Simulation summary

| Crystal | Symmetry | System | Theory | Remark | Result | lab value |
|---|---|---|---|---|---|---|
| InGa2Al2P5 | Cm | - | HSE06@PBE | - | computed smallest direct gap 2.561 eV | - |
| Mg<sub>2</sub>SnGeO<sub>6</sub> | R3 | - | PBEsol0 | - | computed smallest direct gap 5.076 eV | - |
| copper indium gallium oxide (Cu<sub>2</sub>InGaO<sub>4</sub>) | P2/m | - | DFT (PBEsol) | - | shear modulus (Hill average) 47.19 GPa; Young's modulus (Hill average) 128.0 GPa; Poisson's ratio (Hill average) 0.356; longitudinal speed of sound in a polycrystal 5.766 km/s; transverse speed of sound in a polycrystal 2.726 km/s | - |
| barium tin titanium oxide (Ba<sub>2</sub>SnTiO<sub>6</sub>) | P4/mmm | under biaxial strain of +0.5% in the (110) plane | rigid-ion Morse (force field) | - | volume 13.5 Å³ per atom | - |
| scandium indium aluminum nitride (ScInAl<sub>2</sub>N<sub>4</sub>) | I-4 | +1.2% uniaxial strain parallel to [001] | PET-OMAD-S (machine-learned potential) | - | energy relative to the unstrained cell 0.591 meV/atom; uniaxial stress, positive in tension 1.267 GPa | - |
| brookite TiO<sub>2</sub> | Pbca | under biaxial strain of +1% in the (001) plane | Buckingham (force field) | - | volume 10.7 Å³ per atom | unstrained TiO2 (Pbca): volume 10.72 Å³/atom (diffraction) |
| SiC | P-6m2 | - | DFT-LDA | - | lowest optical phonon at the zone centre (negative if imaginary) 70.99 cm⁻¹ | - |
| chalcopyrite CuAlS<sub>2</sub> | I-42d | -2% uniaxial strain parallel to [001] | DFT (PBE) | - | volume 18.8 Å³ per atom | unstrained CuAlS2 (I-42d): volume 18.38 Å³/atom (diffraction) |
| GaSc<sub>2</sub>BN<sub>4</sub> | Pmm2 | - | rev-vdW-DF2 | - | density 3.361 g/cm³; mean distance to the nearest neighbour 1.758 Å; lattice constant a 3.040 Å; lattice constant b 6.255 Å; lattice constant c 5.884 Å; mean distance from the Sc site to its 3 nearest neighbours 2.028 Å | - |
| lead iron tantalum oxide (Pb<sub>2</sub>FeTaO<sub>6</sub>) | Pmm2 | under biaxial strain of -1% in the (010) plane | DFT (PBE) | not the ground state | magnetic moment 0.42 μB per atom | - |
| tantalum niobium nitride (Ta<sub>5</sub>NbN<sub>6</sub>) | P-6 | - | DFT (PBEsol) | - | formation energy -1.37 eV per atom | - |
| WC-type TaAs | - | under biaxial strain of -1.5% in the (0001) plane | optB88-vdW | - | lowest optical phonon at the zone centre (negative if imaginary) 233.6 cm⁻¹ | - |